{"compound": "Zr2GaP", "space_group": "R-3m", "method": "PET-MAD-S 1.6 (machine-learned potential)", "atomic volume [Å^3/atom]": 19.5}
{"compound": "AlGaPSb", "space_group": "No. 156", "method": "vdW-DF3-opt2", "atomic volume [Å^3/atom]": 24.6}
{"compound": "monoclinic wolframite NbScO4", "system": "uniaxially strained by -1% along [001]", "method": "r2SCAN+SOC", "atomic volume [Å^3/atom]": 11.6}
{"compound": "Mg2SnHg3Se3Te3", "space_group": "Cm", "method": "PET-MAD-S 1.6 (machine-learned potential)", "atomic volume [Å^3/atom]": 32.2}
{"compound": "TiSrSb", "space_group": "No. 139", "system": "(110)-plane biaxial strain: +0.5%", "method": "r2SCAN+SOC", "atomic volume [Å^3/atom]": 27.9}
{"compound": "ZnAg2Hf", "space_group": "No. 225", "method": "r²SCAN", "atomic volume [Å^3/atom]": 17.3}
{"compound": "MgSeO4", "space_group": "No. 82", "method": "r²SCAN", "atomic volume [Å^3/atom]": 18.5}
{"compound": "HfMo4", "space_group": "R-3m", "method": "PET-OMat-S (machine-learned potential)", "atomic volume [Å^3/atom]": 16.6}
{"compound": "Ga6ZrMg", "space_group": "No. 123", "method": "N12", "atomic volume [Å^3/atom]": 16.8}
{"compound": "YCu4Ga2", "space_group": "I4/mmm", "method": "r²SCAN", "atomic volume [Å^3/atom]": 14.6}
{"compound": "TaZrN2", "space_group": "No. 164", "method": "GGA-PBEsol", "atomic volume [Å^3/atom]": 11.4}
{"compound": "YScGa", "space_group": "P4/nmm", "method": "GGA-PBEsol", "atomic volume [Å^3/atom]": 23.2}
{"compound": "MnP-type RhAs", "method": "HSE", "atomic volume [Å^3/atom]": 15.3, "observed": "volume 15.09 Å³/atom (diffraction)"}
{"compound": "GaPd2Sr", "space_group": "No. 166", "method": "r2SCAN+SOC", "atomic volume [Å^3/atom]": 22.0}
{"compound": "MnNaSb", "space_group": "No. 129", "system": "uniaxially strained by -1% along [100]", "method": "HSE", "atomic volume [Å^3/atom]": 27.0}
{"compound": "GaN", "method": "Tersoff (force field)", "atomic volume [Å^3/atom]": 11.4, "observed": "volume 11.52 Å³/atom (diffraction)"}